First-principles data

HSE06 gives SrCu2O3 in Pmmn (-1% uniaxial strain along [001]) a calculated energy band gap of 0.00 eV.

r2SCAN gives WTi2 in I4/mmm ((001) biaxial strain, ε = +3%) (remark: without LO-TO splitting) a top zone-centre optical mode of 288 1/cm.

r2SCAN+D3(BJ)-ATM predicts that TaLiS3 in R3c has an atomic volume of 18.8 Å³/atom.

mBEEF gives CdSr2O3 in P-3m1 a calculated energy band gap of 2.71 eV.

PBEsol gives BaS3 in P-421m (+1.5% equibiaxial strain in (001), other strain components zero) a calculated energy band gap of 1.31 eV. In the lab, BaS3 (P-421m) shows a band gap of 2.51 eV (nanostructure, diffuse reflectance).

r2SCAN gives Zn3CaBa2O3S3 in R3 an E_f of -2.01 eV per atom.

r2SCAN gives GaAuS2 in I-42d a calculated direct gap Eg,dir of 0.365 eV.

rVV10 gives W2PbSnS8 in P1 a DOS near EF (about ±0.4 eV) of 0.451 states/eV per atom, a G_Hill of 13.66 GPa, a Young's modulus (Voigt–Reuss–Hill average) of 35.41 GPa, a highest Γ-point phonon frequency of the simulation cell of 364.3 1/cm, a mixing energy relative to SnWS4 and PbWS4 in the Cm structure of 5.491 meV/atom and a Voigt-Reuss-Hill Poisson ratio ν_VRH of 0.296.

HSE06 predicts that MoTe2 in P-6m2 has a calculated direct gap Eg,dir of 1.549 eV. As measured, MoTe2 (P63/mmc) has a smallest direct gap of 1.06 eV (spectroscopic ellipsometry).

r2SCAN predicts that AuInI2 in C2/m (+1% uniaxial deformation along [100]) has an a of 10.76 angstrom, a b-axis length of 6.162 angstrom, a c-axis lattice parameter of 5.874 angstrom, a mass per unit volume of 5.829 g/cm3, an average nearest-neighbor distance ⟨dNN⟩ of 2.684 angstrom and a smallest first-neighbour distance of gold of 2.599 angstrom.

BEEF-vdW gives BiRb3Se4 in I-43m a hole effective mass (harmonic mean over directions) of 1.852 mₑ, an elastic stiffness constant C11 of 24.48 GPa, an elastic stiffness constant C12 of 4.02 GPa and an elastic stiffness constant C44 of -0.81 GPa.

HSE06 gives CrTa3 in P4/mmm ((100) biaxial strain, ε = +1%) a DOS near EF (about ±0.2 eV) of 0.853 states/eV per atom, an avg. Fermi velocity vF of 4.812 10⁵ m/s, a strain energy Es of 3.449 meV/atom and an avg. in-plane stress (+ = tension) of 3.352 GPa.

PBEsol predicts that SnIn4GeS2 in I-4 has an atomic volume of 29.0 Å³/atom.

r2SCAN predicts that CsHTe in P21/m has a lowest Γ-point phonon frequency excluding acoustic modes (imaginary reported as negative) of 17.58 1/cm, a one-third of the trace of the high-frequency dielectric tensor of 3.084 and a directionally averaged long-wavelength refractive index of 1.756.

MACE-MPA-0+D3(BJ) (machine-learned potential) predicts that Rh4As4Se3S in Cm has an atomic volume of 17.8 Å³/atom.

r2SCAN+D3(BJ) predicts that Ga3InSb3As in P3m1 has a DOS near EF (about ±0.2 eV) of 0.043 states/eV per atom.

HSE06 predicts that La2SbSe in P4/mmm has a DOS near EF (about ±0.2 eV) of 0.344 states/eV per atom and an avg. Fermi velocity vF of 7.660 10⁵ m/s.

r2SCAN predicts that K2HgSiSe4 in I-42m (remark: doubtful) has a me* of 0.63 mₑ.

PBEsol gives VSbO5 in C2/c (remark: without LO-TO splitting) a top zone-centre optical mode of 929 1/cm.

vdW-DF-cx predicts that Au2Ca2AsP in P3m1 (under +5.4% shear between [0001] and [11-20]) has a strain energy Es of 5.650 meV/atom and a shear stress τ of 1.580 GPa.

WC predicts that PdNi3Pt4Si4 in I-42m has a DOS near EF (about ±0.4 eV) of 0.182 states/eV per atom.

r2SCAN gives PtHf in P4/nmm a lowest Γ-point phonon frequency excluding acoustic modes (imaginary reported as negative) of 63.83 1/cm.

AM05 gives IrLaNaSr2 in P4/mmm an E_f of -0.15 eV per atom.

r2SCAN predicts that Nb2BP in P63/mmc has a calculated energy band gap of 0.00 eV.